ordered MnSe0.5Te0.5 (P3m1) was studied in r2SCAN+rVV10 (remark: not the ground state), where its largest spin moment on one atom equals 4.585 μB. Fe2S3N (Pm) was studied in hybrid DFT (HSE06), where its largest spin moment on one atom equals 1.209 μB. Within hybrid DFT (HSE06), ferberite (iron tungstate) (+0.75% biaxial strain in the (001) plane) is found to have a largest spin moment on one atom of 3.677 μB. Experimentally, FeWO4 (P2/c) has an ordered moment of 4.75 μB (for Fe, at 30 K, by neutron diffraction, on a powder). Within hybrid DFT (HSE06), BaMn2As2O (P4/mmm) (spins parallel) is found to have a largest spin moment on one atom of 4.165 μB.